Simulation summary

* Rb2MgI4 (P21/m): HSE06 calculated direct band gap 4.62 eV, calculated band gap with SOC 4.38 eV
* LiMgIn3As4 (P-4m2): HSE06 calculated direct band gap 0.78 eV
* AgBiGe2Se4 (Cm): HSE06 calculated direct band gap 0.98 eV
* Ba2Bi2TiNb2O12 (Fmm2): HSE06 calculated direct band gap 4.02 eV, calculated band gap with SOC 3.84 eV, D_calc 6.95 g/cm^3, formation energy with respect to competing phases 7 meV/atom
* PbBiTe4 (R-3m): r²SCANh calculated direct band gap 0.87 eV, D_calc 7.22 g/cm^3, formation energy with respect to competing phases 44 meV/atom
* Cd2Se3S (P21): HSE06 calculated direct band gap 1.85 eV
* SiN (P63/mmc): HSE06+D3 calculated direct band gap 3.80 eV, D_calc 3.13 g/cm^3, formation energy with respect to competing phases 302 meV/atom [expt.: SiN (phase not stated): density 3.17 g/cm³ (silicocyanogen, (Si2N2)x)]
* MgGeTeO6 (P42nm): HSE06 calculated direct band gap 3.10 eV, calculated band gap with SOC 3.11 eV
* zinc-blende GaN (F-43m): HSE06 calculated direct band gap 3.00 eV, calculated band gap with SOC 3.00 eV [expt.: band gap 3.3 eV (cubic), band gap 3.24 eV (zincblende, 300 K, direct)]
* La2B8O15 (P2/c): HSE06 calculated direct band gap 7.12 eV
* SrLaTi2O5N (Pc): HSEsol calculated direct band gap 2.78 eV, D_calc 5.90 g/cm^3, formation energy with respect to competing phases 12 meV/atom
* Mg2Zn3Ti5O15 (Cc): r²SCAN+U calculated direct band gap 3.49 eV
* aluminum titanate (Cc): HSE06 calculated direct band gap 5.14 eV, D_calc 4.06 g/cm^3, formation energy with respect to competing phases 28 meV/atom [expt.: Al2TiO5 (orthorhombic, Cmcm): density 3.62 g/cm³]
* RhGeTe (Pbca): HSE06 calculated direct band gap 0.81 eV
* ZnInPS (R3m): r²SCAN+rVV10 calculated direct band gap 1.22 eV
* K2HgZn2GeTe6 (C2/c): HSE06 calculated direct band gap 0.95 eV
* Li2HgSiO4 (I-42m): r2SCAN calculated direct band gap 2.64 eV
* magnesium orthogermanate (Imma): HSE06 calculated direct band gap 5.06 eV [expt.: Mg2GeO4 (spinel, Fd-3m): optical gap 5.1 eV (film, spectroscopic ellipsometry)]
* Mg2CdZn2S5 (I-4m2): HSE06 calculated direct band gap 3.36 eV, calculated band gap with SOC 3.33 eV, D_calc 3.40 g/cm^3, formation energy with respect to competing phases 20 meV/atom
* magnesium tungstate (C2/m): r²SCANh calculated direct band gap 5.22 eV, calculated band gap with SOC 5.02 eV, D_calc 6.01 g/cm^3, formation energy with respect to competing phases 25 meV/atom [expt.: MgWO4 (P2/c): optical gap 4.17 eV (at an unstated temperature, by ultraviolet–visible spectroscopy, on a sample made by solid-state reaction), density 6.89 g/cm³; MgWO4 (wolframite, P2/c): band gap 4.06 eV (direct, optical absorption)]
* Ge2TeI2 (R-3m): r²SCAN+D4 calculated direct band gap 1.32 eV
* GaSi2Se (P-3m1): HSE06 calculated direct band gap 1.62 eV
* titanium dioxide (P-31m): HSE06 calculated direct band gap 3.56 eV, D_calc 4.39 g/cm^3, formation energy with respect to competing phases 115 meV/atom [expt.: TiO2 (anatase, I41/amd): smallest direct gap 3.5 eV; TiO2 (tetragonal): density 4.24 g/cm³ (X-ray)]
* PtSn3Se4S4 (R-3m): HSE06 calculated direct band gap 1.48 eV
* PbPt3O7 (R-3): HSE06 calculated direct band gap 3.07 eV
* Mg4P10Te (F-43m): r2SCAN calculated direct band gap 0.60 eV
* CaSnTe2 (C2/c): HSE06 calculated direct band gap 1.80 eV, calculated band gap with SOC 1.57 eV
* PbNb2O6 (P-31m): HSE06 calculated direct band gap 3.66 eV
* Al2SeO6 (P-31m): HSE06 calculated direct band gap 2.42 eV, calculated band gap with SOC 2.42 eV
* K2SiS4 (C2): HSE06 calculated direct band gap 3.97 eV
* HgGaAlSiAs4 (I-4): HSE06 calculated direct band gap 1.51 eV, calculated band gap with SOC 1.41 eV
* ZnGa2GeAs4 (I-42m): HSE06+D3 calculated direct band gap 1.43 eV, calculated band gap with SOC 1.33 eV, D_calc 5.46 g/cm^3, formation energy with respect to competing phases 3 meV/atom